First-principles data

TiHf₂O₆ (titanium hafnium oxide) (C222, No. 21) | HSEsol | calculated lowest direct bandgap: 6.122 eV
lonsdaleite (C) (P63/mmc), at 2 GPa | PBEsol+D3 | calculated lowest direct bandgap: 4.936 eV [experiment: C (diamond, Fd-3m) at ambient pressure: smallest direct gap = 7.35 eV]
CaCl2, sheet, +2.4% biaxial strain in its plane | HSE06 | calculated lowest direct bandgap: 7.306 eV
ordered CdS₀.₅Se₀.₅ (P4̄m2, No. 115) | revPBE+D3(BJ) | calculated lowest direct bandgap: 0.889 eV
vacancy-ordered double perovskite Cs₂PtI₆ | TASK | calculated lowest direct bandgap: 0.993 eV [experiment: optical gap = 1.3 eV (powder, UV-vis-NIR with integrating sphere)]
Li₂GeO₃ (Cmc2₁, No. 36), +1% (010) biaxial strain, out-of-plane dimension fixed | PBE+D3(BJ) | calculated lowest direct bandgap: 3.671 eV [experiment: unstrained Li2GeO3 (Cmc21): optical gap = 6.0 eV]
Mg₅ZnSe₆ (magnesium zinc selenide) (R3, No. 146) | HSE06@PBE | calculated lowest direct bandgap: 3.187 eV
La₂LuAlO₆ (lanthanum lutetium aluminum oxide) (Cm, No. 8) | HSE06@PBE | calculated lowest direct bandgap: 5.008 eV
TaVO₅ (tantalum vanadium oxide) (P2₁/m, No. 11), ε_[100] = +0.5%, uniaxial | GGA-PBEsol | calculated lowest direct bandgap: 1.745 eV
ordered Na₁.₅Li₁.₅Sb (P3m1, No. 156), at the lattice parameters of Na₃Li₃As₂ | GW (G₀W₀@PBEsol) | calculated lowest direct bandgap: 2.004 eV
Pb2ScVO6 (Amm2), on the lattice of Pb2ScNbO6 | r²SCAN | calculated lowest direct bandgap: 2.697 eV
wurtzite MgSe (P63mc), +1.8% shear strain between [0001] and [11-20] | GGA-PBEsol | calculated lowest direct bandgap: 2.508 eV [experiment: unstrained MgSe (zincblende, F-43m): band gap = 4.0 eV]